DFT results

Ge3C (P-3m1) by r2SCAN meta-GGA => lowest optical phonon at the zone centre (negative if imaginary) 50.45 cm⁻¹
In2TeS4 (C2/m), -2.25% biaxial strain in the (001) plane, other dimensions held by rVV10 => calculated smallest direct gap 1.109 eV
ScAl3N4 (R3m), +0.75% biaxial strain in the (0001) plane by vdW-DF => calculated smallest direct gap 3.319 eV
Ag2CdGeS4 (I-42m), +1% uniaxial strain along [100] by HSE06 hybrid DFT => calculated smallest direct gap 1.637 eV, energy relative to the unstrained cell 0.237 meV/atom, uniaxial stress, positive in tension 0.328 GPa [experiment: unstrained Ag2CdGeS4 (Pna21): optical gap 2.32 eV (at an unstated temperature, by diffuse reflectance spectroscopy)]
CoRh (#38), on the lattice of FeCo by r2SCAN meta-GGA (remark: doubtful: it relaxed to a cell whose proportions differ from the given one's by over 8%; without LO-TO splitting) => highest zone-center phonon frequency 328 cm⁻¹
Cd<sub>3</sub>Zn<sub>4</sub>Se<sub>7</sub> (#146) by GGA-PBEsol => bulk modulus 59 GPa
ZrSn<sub>2</sub>GeO<sub>8</sub> (#82) by GGA-PBEsol => lowest optical phonon at the zone centre (negative if imaginary) 58.36 cm⁻¹, mean electronic relative permittivity 5.232, long-wavelength refractive index (mean over directions) 2.287, birefringence (extraordinary less ordinary index) -0.048
WC-type molybdenum phosphide, +0.8% uniaxial strain along [1-100] by PET-MAD-S 1.6 (machine-learned potential) (remark: without LO-TO splitting) => highest zone-center phonon frequency 368 cm⁻¹ [experiment: unstrained MoP (P-6m2): highest zone-centre phonon 409 cm⁻¹ (single crystal, Raman at room temperature)]